First-principles data

PET-MAD-S 1.6 (machine-learned potential) run on LaHO2 in P21/m, -1.5% biaxial strain in the (001) plane finished: cell volume per atom = 13.2 Å^3/atom
revTPSS run on ZrTiO4 in P-4m2, at 2 GPa finished: cell volume per atom = 10.5 Å^3/atom
PET-MAD-S 1.6 (machine-learned potential) run on TiNbSi4 in F222, orthorhombic finished: cell volume per atom = 14.2 Å^3/atom
PBE+D3(BJ) run on monoclinic NbTe2 in C2/m, monoclinic, at 6 GPa finished: cell volume per atom = 22.9 Å^3/atom [lab value: NbTe2 (C2/m) at ambient pressure: volume = 26.20 Å³/atom (diffraction)]
EAM (force field) run on TaNi2 in I4/mmm, at 9 GPa (remark: doubtful: it relaxed to a cell whose proportions differ from the given one's by over 8%) finished: cell volume per atom = 11.9 Å^3/atom [lab value: TaNi2 (I4/mmm) at ambient pressure: volume = 13.23 Å³/atom (diffraction)]
DFT (PBEsol) run on K5CuSe3 in P-62m, hexagonal, -1.5% biaxial strain in the (0001) plane finished: cell volume per atom = 33.7 Å^3/atom
DFT-LDA run on CaPbZr2O6 in Pmm2 finished: cell volume per atom = 13.9 Å^3/atom
DFT (PBEsol) run on W2MoSi6 in C222, orthorhombic, +0.75% uniaxial strain along [100] finished: cell volume per atom = 13.4 Å^3/atom
RPBE run on CdSc2O4 in Fd-3m, cubic finished: cell volume per atom = 13.7 Å^3/atom
DFT (PBEsol) run on MgMnSSe in R3m, rhombohedral (remark: not the ground state) finished: cell volume per atom = 18.4 Å^3/atom
PET-OMat-S (machine-learned potential) run on α-LiFePO4, -3% biaxial strain in the (001) plane (remark: not the ground state) finished: cell volume per atom = 10.3 Å^3/atom [lab value: unstrained LiFePO4 (Pnma): volume = 10.39 Å³/atom (293 K, diffraction)]
SevenNet-l3i5 (machine-learned potential) run on GaN in P63/mmc, hexagonal finished: cell volume per atom = 11.3 Å^3/atom [lab value: GaN (P63mc): volume = 11.52 Å³/atom (diffraction)]